First-principles data

crystal	space group	method	remark	result	experimental value
monoclinic AgCdAlTe₃	Cm	r2SCAN+rVV10	-	BTE-calculated LTC along the a axis at 300 K using r2SCAN 1.63 W m⁻¹ K⁻¹; BTE-calculated b-direction phonon thermal conductivity κ_ph at 300 K in r2SCAN 2.05 W m⁻¹ K⁻¹; lattice contribution to the c-axis thermal conductivity at 300 K from Boltzmann transport theory at the r2SCAN level 1.65 W m⁻¹ K⁻¹; MFP below which phonons contribute 50% of κ_lat at 300 K (r²SCAN, BTE) 57.0 nm; κ_L (avg., isotopically pure, 300 K, r2SCAN-BTE) 1.78 W m⁻¹ K⁻¹; four-phonon scattering fraction for heat-carrying modes at 300 K from the Boltzmann transport equation with r2SCAN 28.7 %	-
cubic BiRhS	P2₁3	r2SCAN+rVV10	-	BTE-calculated LTC along the a axis at 300 K using r2SCAN 29.06 W m⁻¹ K⁻¹; BTE-calculated b-direction phonon thermal conductivity κ_ph at 300 K in r2SCAN 29.06 W m⁻¹ K⁻¹; lattice contribution to the c-axis thermal conductivity at 300 K from Boltzmann transport theory at the r2SCAN level 29.06 W m⁻¹ K⁻¹; MFP below which phonons contribute 50% of κ_lat at 300 K (r²SCAN, BTE) 446.8 nm; κ_L (avg., isotopically pure, 300 K, r2SCAN-BTE) 29.10 W m⁻¹ K⁻¹; four-phonon scattering fraction for heat-carrying modes at 300 K from the Boltzmann transport equation with r2SCAN 5.7 %	-
trigonal BiPdSbO₆	P312	r2SCAN	-	BTE-calculated LTC along the a axis at 300 K using r2SCAN 7.67 W m⁻¹ K⁻¹; BTE-calculated b-direction phonon thermal conductivity κ_ph at 300 K in r2SCAN 7.67 W m⁻¹ K⁻¹; lattice contribution to the c-axis thermal conductivity at 300 K from Boltzmann transport theory at the r2SCAN level 5.86 W m⁻¹ K⁻¹; MFP below which phonons contribute 50% of κ_lat at 300 K (r²SCAN, BTE) 26.9 nm; κ_L (avg., isotopically pure, 300 K, r2SCAN-BTE) 7.10 W m⁻¹ K⁻¹; four-phonon scattering fraction for heat-carrying modes at 300 K from the Boltzmann transport equation with r2SCAN 7.6 %	-
antifluorite Mg2Ge	Fm-3m	r2SCAN	-	BTE-calculated LTC along the a axis at 300 K using r2SCAN 10.11 W m⁻¹ K⁻¹; BTE-calculated b-direction phonon thermal conductivity κ_ph at 300 K in r2SCAN 10.11 W m⁻¹ K⁻¹; lattice contribution to the c-axis thermal conductivity at 300 K from Boltzmann transport theory at the r2SCAN level 10.11 W m⁻¹ K⁻¹; MFP below which phonons contribute 50% of κ_lat at 300 K (r²SCAN, BTE) 14.6 nm; κ_L (avg., isotopically pure, 300 K, r2SCAN-BTE) 10.84 W m⁻¹ K⁻¹; four-phonon scattering fraction for heat-carrying modes at 300 K from the Boltzmann transport equation with r2SCAN 7.9 %	thermal conductivity 6.6 W/(m K) (antifluorite, lattice part), thermal conductivity 6.6 W/(m K) (300 K)
monoclinic Ge₂TeSe₂	Cc	r2SCAN+rVV10	-	BTE-calculated LTC along the a axis at 300 K using r2SCAN 0.44 W m⁻¹ K⁻¹; BTE-calculated b-direction phonon thermal conductivity κ_ph at 300 K in r2SCAN 0.43 W m⁻¹ K⁻¹; lattice contribution to the c-axis thermal conductivity at 300 K from Boltzmann transport theory at the r2SCAN level 0.42 W m⁻¹ K⁻¹; MFP below which phonons contribute 50% of κ_lat at 300 K (r²SCAN, BTE) 8.8 nm; κ_L (avg., isotopically pure, 300 K, r2SCAN-BTE) 0.43 W m⁻¹ K⁻¹; four-phonon scattering fraction for heat-carrying modes at 300 K from the Boltzmann transport equation with r2SCAN 19.5 %	-
tetragonal Zn₂PbGeAs₄	I4̄	r2SCAN	without scattering by electrons	BTE-calculated LTC along the a axis at 300 K using r2SCAN 9.88 W m⁻¹ K⁻¹; BTE-calculated b-direction phonon thermal conductivity κ_ph at 300 K in r2SCAN 9.88 W m⁻¹ K⁻¹; lattice contribution to the c-axis thermal conductivity at 300 K from Boltzmann transport theory at the r2SCAN level 8.92 W m⁻¹ K⁻¹; κ_L (avg., isotopically pure, 300 K, r2SCAN-BTE) 9.66 W m⁻¹ K⁻¹; lattice contribution to the thermal conductivity at 300 K, maximized over direction (Boltzmann equation, r2SCAN functional) 9.88 W m⁻¹ K⁻¹	-
monoclinic AgMgGaTe₃	Cm	r2SCAN+rVV10	-	BTE-calculated LTC along the a axis at 300 K using r2SCAN 1.72 W m⁻¹ K⁻¹; BTE-calculated b-direction phonon thermal conductivity κ_ph at 300 K in r2SCAN 2.52 W m⁻¹ K⁻¹; lattice contribution to the c-axis thermal conductivity at 300 K from Boltzmann transport theory at the r2SCAN level 1.72 W m⁻¹ K⁻¹; MFP below which phonons contribute 50% of κ_lat at 300 K (r²SCAN, BTE) 44.3 nm; κ_L (avg., isotopically pure, 300 K, r2SCAN-BTE) 2.00 W m⁻¹ K⁻¹; four-phonon scattering fraction for heat-carrying modes at 300 K from the Boltzmann transport equation with r2SCAN 26.4 %	-
rhombohedral GdBiO₃	R3̄	r2SCAN	without scattering by spins	BTE-calculated LTC along the a axis at 300 K using r2SCAN 3.38 W m⁻¹ K⁻¹; BTE-calculated b-direction phonon thermal conductivity κ_ph at 300 K in r2SCAN 3.38 W m⁻¹ K⁻¹; lattice contribution to the c-axis thermal conductivity at 300 K from Boltzmann transport theory at the r2SCAN level 2.85 W m⁻¹ K⁻¹; κ_L (avg., isotopically pure, 300 K, r2SCAN-BTE) 3.21 W m⁻¹ K⁻¹; lattice contribution to the thermal conductivity at 300 K, maximized over direction (Boltzmann equation, r2SCAN functional) 3.38 W m⁻¹ K⁻¹	-